Calculated properties

## tetragonal KZnSO<sub>4</sub>Cl (P4/n, #85)
DFT (PBEsol) results
strongest infrared line: 1069 cm⁻¹
strength of the strongest infrared line: 2242 km/mol per formula unit
strength per volume of all the infrared lines: 29.69 km/mol per Å³
share of the strongest infrared line in the strength of all: 56 %
highest vibration at Γ, without the longitudinal shift: 1153 cm⁻¹

## orthorhombic MoNa<sub>2</sub>O<sub>4</sub> (Fddd, #70)
r2SCAN meta-GGA results
strongest infrared line: 837 cm⁻¹
strength of the strongest infrared line: 778 km/mol per formula unit
strength per volume of all the infrared lines: 25.52 km/mol per Å³
share of the strongest infrared line in the strength of all: 29 %
highest vibration at Γ, without the longitudinal shift: 918 cm⁻¹
experiment: MoNa2O4 (cubic spinel, Fd-3m): highest zone-centre phonon = 888 cm⁻¹ (powder, 300 K, Raman spectroscopy)

## triclinic PbGeBr<sub>2</sub>Cl<sub>2</sub> (P1, #1)
r²SCAN+rVV10 results
strongest infrared line: 252 cm⁻¹
strength of the strongest infrared line: 156 km/mol per formula unit
strength per volume of all the infrared lines: 6.79 km/mol per Å³
share of the strongest infrared line in the strength of all: 13 %
highest vibration at Γ, without the longitudinal shift: 252 cm⁻¹

## monoclinic Ge<sub>2</sub>SiO<sub>6</sub> (C2, #5)
r2SCAN meta-GGA results
strongest infrared line: 968 cm⁻¹
strength of the strongest infrared line: 1376 km/mol per formula unit
strength per volume of all the infrared lines: 51.67 km/mol per Å³
highest vibration at Γ, without the longitudinal shift: 1049 cm⁻¹

## tetragonal TaTiScO<sub>6</sub> (P4<sub>2</sub>nm, #102)
r2SCAN meta-GGA results
remark: with a line 94% as strong at 230 cm⁻¹
strongest infrared line: 184 cm⁻¹